Relaxed structures from a DFT study of Cr on Al's site in Al2O3 (R-3c)

They can include metastable forms, forms that only their symmetry keeps from distorting, and reference structures, such as a clean host or a free molecule. Many lattices were held, and may come from another functional.

A supercell with the defect (31 Al, 1 Cr and 48 O atoms, charge -1, net moment 4 μB), relaxed in r2SCAN:
80
Lattice="-4.7539 -8.2341 0 -9.5079 0 0 -4.7539 -2.7447 -8.6536" pbc="T T T"
Al -14.251 -8.242 -8.409
Al -9.501 -8.205 -8.42
Al -11.877 -4.128 -8.415
Al -7.136 -4.125 -8.418
O -13.36 -9.603 -7.568
O -8.47 -9.421 -7.62
O -15.858 -8.313 -7.564
O -11.147 -8.344 -7.567
O -13.528 -6.806 -7.566
O -8.768 -6.721 -7.577
O -10.951 -5.503 -7.574
O -6.213 -5.488 -7.567
O -13.462 -4.41 -7.613
O -8.789 -4.223 -7.576
O -11.157 -2.631 -7.575
O -6.518 -2.621 -7.616
Cr -4.738 -2.739 -6.82
Al -11.892 -6.868 -6.73
Al -7.121 -6.862 -6.728
Al -9.511 -2.739 -6.731
Al -16.647 -9.592 -6.266
Al -9.508 -5.49 -6.253
Al -11.873 -9.618 -6.243
Al -14.262 -5.474 -6.244
O -14.992 -9.717 -5.406
O -12.617 -8.125 -5.401
O -7.858 -8.115 -5.396
O -15.184 -6.866 -5.398
O -10.428 -6.858 -5.404
O -12.606 -5.61 -5.4
O -7.869 -5.607 -5.4
O -10.238 -4.008 -5.411
O -8.061 -2.752 -5.401
O -12.768 -2.73 -5.39
O -10.314 -9.667 -5.299
O -5.506 -4.108 -5.288
Al -14.262 -8.234 -4.568
Al -9.514 -8.23 -4.553
Al -11.889 -4.113 -4.571
Al -7.143 -4.131 -4.549
Al -11.887 -6.86 -4.087
Al -7.131 -6.866 -4.084
Al -9.508 -2.743 -4.091
Al -4.777 -2.749 -4.14
O -11.15 -5.371 -3.254
O -8.595 -4.125 -3.25
O -10.979 -8.21 -3.206
O -6.209 -8.236 -3.24
O -13.536 -6.972 -3.243
O -8.785 -6.97 -3.245
O -6.422 -5.404 -3.201
O -3.825 -4.103 -3.248
O -6.408 -2.867 -3.228
O -11.147 -2.849 -3.238
O -8.781 -1.259 -3.243
O -4.034 -1.263 -3.243
Al -9.51 -5.489 -2.4
Al -4.744 -5.481 -2.411
Al -7.133 -1.382 -2.403
Al -2.387 -1.367 -2.407
Al -14.262 -8.234 -1.911
Al -9.518 -8.235 -1.927
Al -11.879 -4.102 -1.94
Al -7.123 -4.127 -1.925
O -12.618 -8.348 -1.066
O -7.872 -8.345 -1.108
O -10.236 -6.746 -1.082
O -5.473 -6.75 -1.071
O -12.791 -5.466 -1.127
O -8.051 -5.496 -1.081
O -10.23 -4.227 -1.092
O -5.474 -4.226 -1.078
O -7.85 -2.653 -1.114
O -3.105 -2.629 -1.083
O -10.426 -1.376 -1.075
O -5.675 -1.374 -1.077
Al -7.138 -6.871 -0.238
Al -11.885 -6.83 -0.244
Al -9.485 -2.766 -0.236
Al -4.75 -2.739 -0.236

A supercell with the defect (63 Al, 1 Cr and 96 O atoms, charge -1, net moment 4 μB), relaxed in r2SCAN:
160
Lattice="9.5079 -5.4894 -4.3268 0 10.9788 -4.3268 9.5079 5.4894 4.3268" pbc="T T T"
Cr 9.523 5.494 -6.82
Al 11.875 6.876 -6.264
Al 9.503 2.762 -6.245
Al 7.147 6.851 -6.241
O 8.782 -1.476 -5.411
O 8.58 1.362 -5.409
O 11.164 2.626 -5.405
O 6.202 5.479 -5.405
O 11 5.506 -5.386
O 13.535 6.753 -5.412
O 6.397 8.352 -5.41
O 11.159 8.361 -5.401
O 8.755 4.13 -5.287
O 8.7 6.804 -5.292
Al 9.512 0.012 -4.57
Al 11.88 4.123 -4.568
Al 4.758 8.229 -4.57
Al 9.503 8.241 -4.551
Al 14.256 8.234 -4.57
Al 7.118 4.1 -4.546
Al 9.513 -2.713 -4.093
Al 7.13 1.367 -4.082
Al 11.885 1.379 -4.094
Al 4.756 5.488 -4.092
Al 9.483 5.486 -4.133
Al 14.259 5.49 -4.089
Al 2.387 9.596 -4.091
Al 7.129 9.606 -4.083
Al 11.884 9.607 -4.093
Al 16.633 9.594 -4.09
O 10.548 -3.931 -3.293
O 10.24 -1.226 -3.252
O 3.107 5.378 -3.252
O 3.318 8.22 -3.253
O 0.802 9.304 -3.29
O 14.979 9.485 -3.25
O 3.108 11.092 -3.251
O 12.616 11.089 -3.25
O 17.247 11.103 -3.289
O 7.865 -2.851 -3.242
O 5.482 -1.258 -3.246
O 8.048 -0.002 -3.242
O 12.808 0.008 -3.249
O 5.477 1.258 -3.244
O 10.233 1.277 -3.248
O 7.833 2.83 -3.201
O 12.615 2.858 -3.246
O 5.666 4.114 -3.243
O 10.435 4.127 -3.234
O 15.18 4.115 -3.246
O 7.849 5.367 -3.215
O 12.622 5.378 -3.236
O 17.358 5.371 -3.247
O 5.491 6.969 -3.247
O 10.23 6.973 -3.234
O 14.989 6.969 -3.245
O 12.8 8.23 -3.247
O 17.552 8.226 -3.242
O 8.042 8.262 -3.205
O 5.481 9.498 -3.244
O 10.237 9.499 -3.244
O 7.86 11.091 -3.244
Al 7.132 -1.378 -2.399
Al 11.889 -1.371 -2.411
Al 4.752 2.744 -2.403
Al 14.26 2.746 -2.405
Al 9.504 2.756 -2.409
Al 2.365 6.864 -2.413
Al 7.136 6.86 -2.402
Al 11.875 6.858 -2.409
Al 16.64 6.86 -2.399
Al 4.747 10.982 -2.404
Al 9.51 10.978 -2.405
Al 14.27 10.979 -2.409
Al 4.752 -0.001 -1.924
Al 9.509 0.006 -1.926
Al 14.26 0.002 -1.932
Al 2.385 4.129 -1.939
Al 7.133 4.118 -1.915
Al 11.881 4.12 -1.928
Al 16.64 4.115 -1.924
Al 4.754 8.232 -1.927
Al 9.505 8.229 -1.921
Al 14.257 8.23 -1.927
Al 7.131 12.35 -1.925
Al 11.892 12.339 -1.937
O 3.837 -1.376 -1.085
O 8.587 -1.36 -1.074
O 13.343 -1.364 -1.079
O 1.65 -0.111 -1.072
O 6.4 -0.108 -1.081
O 11.159 -0.103 -1.087
O 15.899 -0.112 -1.107
O 4.029 1.488 -1.087
O 8.783 1.483 -1.076
O 13.532 1.486 -1.091
O 18.293 1.488 -1.077
O 6.21 2.746 -1.073
O 10.964 2.747 -1.082
O 15.718 2.746 -1.083
O 1.47 2.769 -1.126
O 4.033 4.013 -1.094
O 8.781 4.006 -1.071
O 13.532 4.007 -1.083
O 1.655 5.601 -1.081
O 6.402 5.601 -1.074
O 11.157 5.599 -1.076
O 15.907 5.593 -1.081
O 3.837 6.861 -1.086
O 8.587 6.862 -1.07
O 13.338 6.858 -1.082
O 6.399 8.121 -1.076
O 11.156 8.12 -1.083
O 15.895 8.11 -1.073
O 4.028 9.715 -1.081
O 8.779 9.715 -1.075
O 13.53 9.714 -1.088
O 6.21 10.978 -1.082
O 10.967 10.969 -1.097
O 8.779 12.232 -1.087
O 13.534 12.235 -1.084
O 6.399 13.831 -1.085
O 11.171 13.813 -1.122
O 8.59 15.087 -1.075
Al 2.381 1.406 -0.244
Al 7.135 1.37 -0.239
Al 11.886 1.375 -0.247
Al 16.628 1.366 -0.238
Al 4.753 5.493 -0.244
Al 9.51 5.489 -0.232
Al 14.26 5.489 -0.24
Al 7.126 9.604 -0.239
Al 11.885 9.604 -0.248
Al 9.533 13.695 -0.238
Al 9.51 2.744 0.239
Al 14.258 2.749 0.238
Al 4.775 2.753 0.239
Al 7.132 6.86 0.243
Al 11.886 6.86 0.238
Al 9.502 10.956 0.238
O 5.682 1.37 1.081
O 10.428 1.366 1.071
O 15.154 1.392 1.084
O 7.861 2.635 1.084
O 12.612 2.634 1.067
O 3.171 2.67 1.088
O 5.493 4.237 1.074
O 10.235 4.227 1.084
O 8.056 5.491 1.087
O 12.802 5.486 1.083
O 10.24 6.746 1.083
O 5.481 6.757 1.078
O 7.861 8.343 1.086
O 12.621 8.344 1.069
O 10.431 9.595 1.065
O 10.229 12.389 1.085
Al 7.133 4.122 1.927
Al 11.882 4.108 1.924
Al 9.519 8.231 1.923
Al 9.51 5.487 2.42

A supercell with the defect (31 Al, 1 Cr and 48 O atoms, charge -1, net moment 4 μB), relaxed in HSE06:
80
Lattice="-4.7509 -8.2288 0 -9.5018 0 0 -4.7509 -2.7429 -8.6486" pbc="T T T"
Al -14.238 -8.224 -8.405
Al -9.49 -8.203 -8.415
Al -11.871 -4.116 -8.412
Al -7.142 -4.124 -8.417
O -13.361 -9.588 -7.564
O -8.441 -9.403 -7.62
O -15.836 -8.301 -7.561
O -11.142 -8.339 -7.569
O -13.517 -6.775 -7.565
O -8.765 -6.715 -7.573
O -10.951 -5.494 -7.572
O -6.21 -5.48 -7.561
O -13.477 -4.353 -7.611
O -8.791 -4.222 -7.574
O -11.148 -2.63 -7.571
O -6.548 -2.625 -7.617
Cr -4.754 -2.737 -6.811
Al -11.881 -6.863 -6.73
Al -7.115 -6.861 -6.727
Al -9.506 -2.737 -6.729
Al -16.637 -9.594 -6.26
Al -11.88 -9.615 -6.254
Al -9.501 -5.488 -6.25
Al -14.256 -5.469 -6.232
O -14.98 -9.714 -5.402
O -10.278 -9.689 -5.361
O -12.607 -8.123 -5.404
O -7.851 -8.112 -5.396
O -15.174 -6.865 -5.396
O -10.42 -6.861 -5.408
O -12.595 -5.607 -5.402
O -7.864 -5.606 -5.397
O -10.227 -4.009 -5.407
O -8.054 -2.751 -5.397
O -12.744 -2.732 -5.362
O -5.498 -4.133 -5.249
Al -14.253 -8.231 -4.569
Al -9.506 -8.238 -4.567
Al -11.873 -4.114 -4.566
Al -7.139 -4.132 -4.543
Al -11.878 -6.858 -4.089
Al -7.128 -6.864 -4.082
Al -4.762 -2.767 -4.136
Al -9.501 -2.741 -4.088
O -11.139 -5.373 -3.256
O -4.036 -1.266 -3.252
O -10.969 -8.22 -3.229
O -6.204 -8.233 -3.241
O -13.525 -6.97 -3.245
O -8.783 -6.969 -3.249
O -6.424 -5.407 -3.187
O -8.587 -4.122 -3.246
O -3.816 -4.106 -3.237
O -11.133 -2.85 -3.227
O -6.402 -2.862 -3.23
O -8.775 -1.259 -3.242
Al -9.503 -5.489 -2.402
Al -4.74 -5.481 -2.409
Al -7.128 -1.382 -2.404
Al -2.388 -1.367 -2.412
Al -14.252 -8.23 -1.911
Al -9.514 -8.231 -1.936
Al -11.87 -4.1 -1.936
Al -7.119 -4.124 -1.92
O -12.605 -8.338 -1.073
O -7.873 -8.341 -1.119
O -10.231 -6.743 -1.091
O -5.467 -6.749 -1.069
O -12.782 -5.461 -1.129
O -8.049 -5.491 -1.078
O -10.222 -4.222 -1.09
O -5.472 -4.223 -1.077
O -7.847 -2.646 -1.107
O -3.106 -2.626 -1.083
O -10.424 -1.371 -1.076
O -5.673 -1.372 -1.082
Al -7.137 -6.872 -0.245
Al -11.871 -6.818 -0.246
Al -9.486 -2.753 -0.236
Al -4.752 -2.737 -0.239

A supercell with the defect (31 Al, 1 Cr and 48 O atoms, charge -1, net moment 4 μB), relaxed in PBEsol:
80
Lattice="-4.7727 -8.2666 0 -9.5455 0 0 -4.7727 -2.7555 -8.6721" pbc="T T T"
Al -14.303 -8.261 -8.426
Al -9.534 -8.244 -8.434
Al -11.927 -4.13 -8.432
Al -7.172 -4.143 -8.436
O -13.415 -9.633 -7.586
O -8.482 -9.451 -7.634
O -11.196 -8.377 -7.592
O -15.909 -8.343 -7.582
O -13.581 -6.798 -7.586
O -8.807 -6.745 -7.594
O -11.002 -5.517 -7.593
O -6.238 -5.507 -7.583
O -13.546 -4.36 -7.626
O -8.83 -4.242 -7.594
O -11.197 -2.639 -7.593
O -6.566 -2.637 -7.632
Al -11.937 -6.893 -6.751
Cr -4.775 -2.75 -6.83
Al -7.148 -6.894 -6.748
Al -9.548 -2.75 -6.75
Al -11.93 -9.661 -6.271
Al -16.717 -9.642 -6.276
Al -9.545 -5.513 -6.265
Al -14.325 -5.486 -6.247
O -15.049 -9.761 -5.417
O -10.317 -9.74 -5.386
O -12.664 -8.161 -5.42
O -7.885 -8.15 -5.411
O -15.245 -6.896 -5.412
O -10.47 -6.893 -5.424
O -12.652 -5.634 -5.418
O -7.9 -5.634 -5.411
O -10.273 -4.026 -5.422
O -8.092 -2.763 -5.412
O -12.809 -2.75 -5.384
O -5.523 -4.155 -5.253
Al -14.319 -8.268 -4.584
Al -9.548 -8.276 -4.583
Al -7.175 -4.152 -4.555
Al -11.927 -4.135 -4.58
Al -11.933 -6.89 -4.099
Al -7.16 -6.895 -4.091
Al -9.545 -2.753 -4.097
Al -4.785 -2.783 -4.149
O -13.588 -7.003 -3.254
O -8.824 -7.004 -3.257
O -11.191 -5.397 -3.265
O -8.627 -4.139 -3.253
O -8.817 -1.262 -3.25
O -4.055 -1.273 -3.263
O -11.016 -8.261 -3.242
O -6.231 -8.271 -3.25
O -6.458 -5.432 -3.192
O -3.831 -4.125 -3.245
O -11.186 -2.865 -3.239
O -6.433 -2.874 -3.238
Al -9.547 -5.515 -2.411
Al -4.764 -5.506 -2.419
Al -7.161 -1.387 -2.413
Al -2.398 -1.375 -2.421
Al -14.317 -8.267 -1.913
Al -9.556 -8.269 -1.939
Al -11.926 -4.12 -1.939
Al -7.153 -4.141 -1.921
O -12.659 -8.376 -1.078
O -7.906 -8.38 -1.119
O -10.276 -6.773 -1.095
O -5.492 -6.778 -1.072
O -12.844 -5.488 -1.13
O -8.088 -5.514 -1.08
O -10.269 -4.243 -1.094
O -5.497 -4.244 -1.08
O -7.884 -2.654 -1.106
O -3.119 -2.637 -1.087
O -10.474 -1.379 -1.08
O -5.701 -1.377 -1.085
Al -7.167 -6.901 -0.248
Al -11.925 -6.85 -0.248
Al -9.533 -2.765 -0.238
Al -4.774 -2.749 -0.242
